Sr2HfSe4 [I4/mmm, #139] | HSEsol | calculated bandgap 0.79 eV
Mg2Hg3Te5 [I-4m2, #119] | HSE06 | calculated bandgap 1.04 eV
WC-type NbN | r²SCAN | calculated bandgap 0.00 eV [measured: NbN (phase not stated): band gap = 0 eV (a metal, no gap)]
SiH2ClI [Pna21, #33] | DD-RSH-CAM | calculated bandgap 7.07 eV
Pd4Au5 [C2/m, #12] | r²SCAN | calculated bandgap 0.00 eV
Ca2Au2AsSb [P3m1, #156], biaxial ε∥ = +3%, (0001) plane | HSE06 | calculated bandgap 0.00 eV
Mg3Au2Hg2Sb4 [P-3m1, #164] | HSE06 | calculated bandgap 0.00 eV
C2HgN2Se2 [C2/m, #12], at 0.5 GPa | HSE06+D3 | calculated bandgap 2.88 eV
Zr2Ti2CN3 [R3m] | LDA | calculated bandgap 0.00 eV
Cu2Al3 [P-3m1, #164], uniaxial [1-100] strain of +2.4% | HSE06 | calculated bandgap 0.00 eV
Sc2Bi2Sb2Te9 [Cm, #8] | r2SCANh | calculated bandgap 1.08 eV
ZrTa3Pt2Ge4 [Cm], +0.5% uniaxial strain along [001] | HSE12+SOC | calculated bandgap 0.00 eV
Pt5GeP [P4/mmm, #123], using the Pt5SnP cell parameters | HSE06 | calculated bandgap 0.00 eV
Cr4CoNiB4 [Pmmm, #47], biaxial ε∥ = -2%, (100) plane | PBEsol+DMFT | calculated bandgap 0.00 eV
Mn2Ir2Co2GaSi [P-4m2] | HISS | calculated bandgap 0.00 eV
Ge2In2S5 [P-3m1] | HSE06 | calculated bandgap 0.91 eV
ScRh4Ga3 [R-3m, #166] | vdW-DF3-opt1 | calculated bandgap 0.00 eV
Sr2HfSbO6 [P21/c, #14] | r²SCAN | calculated bandgap 0.00 eV
In4Al2Sb3As3 [P-4m2, #115] | HSE06 | calculated bandgap 0.50 eV
X2-Sc2SiO5 [C2/c] | PBEsol | calculated bandgap 4.58 eV
NbTa3C2 [C2/m] | PBEsol | calculated bandgap 0.00 eV
Pt3NiS8 [R-3m, #166], biaxial ε∥ = +2.4%, (10-10) plane | HSE06+D3 | calculated bandgap 0.89 eV
SnTe [P63/mmc, #194] | HSE12s | calculated bandgap 0.00 eV [measured: SnTe (Fm-3m): band gap = 0.2 eV]
LaYO3 [Imma], -2% biaxial strain in the (100) plane | HSE06 | calculated bandgap 5.46 eV